At the r2SCAN+U level, Ni2Cs3Cl7 (space group Cmmm) shows an average volume per atom of 30.0 Å³ per atom.
At the r2SCAN meta-GGA level, Cs2LaGaBr6 (space group R-3) shows an average volume per atom of 40.8 Å³ per atom.
According to r2SCAN+rVV10, TiBaSe3 (space group P6_3mc) has an average volume per atom of 25.9 Å³ per atom.
According to r2SCAN meta-GGA, ZnCo4GdSi3 (space group I4mm) has an average volume per atom of 12.9 Å³ per atom.
At the r2SCAN+rVV10 level, ZnSiAsP (space group I212121) shows an average volume per atom of 20.0 Å³ per atom.
According to r2SCAN meta-GGA, Tc5N3 (space group P-6m2) has an average volume per atom of 10.8 Å³ per atom.
At the r2SCAN meta-GGA level, Cs3AgNiO3 (space group I4mm) shows an average volume per atom of 26.4 Å³ per atom.
According to DFT (PBE), BiLuO4 (space group R-3m) has an average volume per atom of 12.7 Å³ per atom.
According to r2SCAN+rVV10, Zr2MgBaSe6 (space group P-31m) has an average volume per atom of 29.8 Å³ per atom.
At the DFT-LDA level, NbZr2NiTe6 (space group P6_322) shows an average volume per atom of 23.4 Å³ per atom.
At the r2SCAN meta-GGA level, EuScO3 (space group Pnma) shows an average volume per atom of 12.6 Å³ per atom. In the lab, it shows a volume of 12.59 Å³/atom (diffraction).
At the r2SCAN meta-GGA level, Ir4MgYB4 (space group F222) (nonmagnetic calculation) shows an average volume per atom of 14.2 Å³ per atom.
According to r2SCAN meta-GGA, Be3YbCa2Si3 (space group P-6m2) has an average volume per atom of 18.6 Å³ per atom.
According to optB86b-vdW, SnMgSr (space group P6_3mc) has an average volume per atom of 29.1 Å³ per atom. When SnMgSr (Pnma) is measured, the volume is 29.35 Å³/atom (diffraction).
At the r2SCAN meta-GGA level, SrLi6ON2 (space group R-3m) shows an average volume per atom of 10.2 Å³ per atom.
According to r2SCAN+rVV10, In2MgSe4 (space group I-4) has an average volume per atom of 28.1 Å³ per atom.
At the r2SCANh level, Li2MgCdAs2 (space group P-4m2) shows an average volume per atom of 20.0 Å³ per atom.
At the r2SCAN meta-GGA level, Fe2ReV (space group F-43m) shows an average volume per atom of 12.8 Å³ per atom.
According to r2SCAN+rVV10, SnCuBa2O5 (space group P4/mmm) has an average volume per atom of 14.6 Å³ per atom.
At the r2SCAN+rVV10 level, AlGaMgH8 (space group P2) shows an average volume per atom of 9.9 Å³ per atom.
According to r2SCAN meta-GGA, RuWB (space group Cmcm) has an average volume per atom of 11.7 Å³ per atom.
At the HSE06+D3 level, FeCl3 (space group Imm2) shows an average volume per atom of 26.6 Å³ per atom. Experimentally, FeCl3 (R-3) has a volume of 23.12 Å³/atom (diffraction).
According to r2SCAN+U+rVV10, Fe3Br5F (space group P31m) has an average volume per atom of 24.4 Å³ per atom.
According to r2SCAN+rVV10, Au2IBr (space group C2/m) has an average volume per atom of 30.1 Å³ per atom.
At the r2SCAN meta-GGA level, ZnBaAsF (space group P4/nmm) shows an average volume per atom of 21.4 Å³ per atom.
At the r2SCAN meta-GGA level, ULa2O6 (space group Immm) shows an average volume per atom of 14.1 Å³ per atom.
At the r2SCAN meta-GGA level, Li4CaEuPb2 (space group P4/mmm) shows an average volume per atom of 22.0 Å³ per atom.
According to DFT (PBE), PbSc3N (space group Pm-3m) has an average volume per atom of 18.1 Å³ per atom.
According to r2SCAN meta-GGA, CdCuPt2 (space group P4/mmm) (nonmagnetic calculation) has an average volume per atom of 15.2 Å³ per atom.
At the r2SCAN meta-GGA level, LaLi2CsAs2 (space group P-3m1) shows an average volume per atom of 27.5 Å³ per atom.
According to HSE06 hybrid DFT, ThCuBaPS2 (space group Cmcm) has an average volume per atom of 24.8 Å³ per atom.
At the r2SCAN meta-GGA level, Li9Mn4Ti3O16 (space group P-1) shows an average volume per atom of 9.1 Å³ per atom.